{"compound": "Y₂CuAl", "space_group": "Fm-3m, #225", "method": "LDA", "cell volume per atom [Å³/atom]": 21.1}
{"compound": "Ta₂CoAl₃", "space_group": "R-3m, #166", "system": "at p = 2.5 GPa", "method": "HSE06", "cell volume per atom [Å³/atom]": 14.3}
{"compound": "Be₂Hg₄TeSe₅", "space_group": "Cm, #8", "method": "PBEsol", "cell volume per atom [Å³/atom]": 24.9}
{"compound": "Y2ScNa3O6", "space_group": "C2/m", "method": "MACE-MPA-0 (machine-learned potential)", "cell volume per atom [Å³/atom]": 13.6}
{"compound": "chalcopyrite magnesium silicon arsenide", "method": "SCAN", "cell volume per atom [Å³/atom]": 23.3}
{"compound": "CuAgIn2S4", "space_group": "I-4", "method": "r2SCAN", "cell volume per atom [Å³/atom]": 22.8}
{"compound": "zincblende magnesium selenide", "system": "-1.6% (001) biaxial strain", "method": "vdW-DF-C09", "cell volume per atom [Å³/atom]": 26.4}
{"compound": "Sr₂RhAuN", "space_group": "P4/mmm, #123", "method": "PET-OMat-S (machine-learned potential)", "cell volume per atom [Å³/atom]": 22.4}
{"compound": "double perovskite NaLa₂TaO₆", "method": "MACE-MPA-0+D3(BJ) (machine-learned potential)", "cell volume per atom [Å³/atom]": 13.9}
{"compound": "MnCo₂Pd", "space_group": "P4mm, #99", "system": "at p = 3 GPa", "method": "r2SCAN+rVV10", "cell volume per atom [Å³/atom]": 12.4}
{"compound": "RuCu3", "space_group": "I4/mmm", "method": "r2SCAN", "cell volume per atom [Å³/atom]": 12.1}
{"compound": "TiSnPtS₆", "space_group": "R3, #146", "system": "+1.2% (0001) biaxial strain", "method": "LDA", "cell volume per atom [Å³/atom]": 19.7}
{"compound": "Sn₃NO₄F₃", "space_group": "R3, #146", "system": "at p = 10 GPa", "method": "HISS", "cell volume per atom [Å³/atom]": 13.4}
{"compound": "Ba₂MnTeO₆", "space_group": "Fm-3m, #225", "system": "-0.75% (001) biaxial strain", "method": "PBEsol", "remark": "not the ground state", "cell volume per atom [Å³/atom]": 13.5, "measured": "unstrained Ba2MnTeO6 (Fm-3m): volume = 13.91 Å³/atom (diffraction)"}
{"compound": "IrNiSn₄", "space_group": "P4/mmm, #123", "method": "HSE06", "cell volume per atom [Å³/atom]": 20.5}
{"compound": "MgCuZn₂", "space_group": "P4/mmm, #123", "method": "r2SCAN", "cell volume per atom [Å³/atom]": 14.6}